Calculated properties

Calculations on strontium lanthanum manganese oxide (Sr₂LaMn₃O₉) (C2/c) with hybrid DFT (HSE06) yield a calculated least direct gap of 0.96 eV.
With hybrid DFT (HSE06), we obtain for barium niobium oxide (BaNb₂O₆) (Pbam) a calculated least direct gap of 4.63 eV and a calculated band gap with spin-orbit coupling of 4.08 eV. In the lab, BaNb2O6 (C2221) shows a band gap of 3.77 eV (powder, diffuse reflectance) and a band gap of 3.84 eV (powder, diffuse reflectance).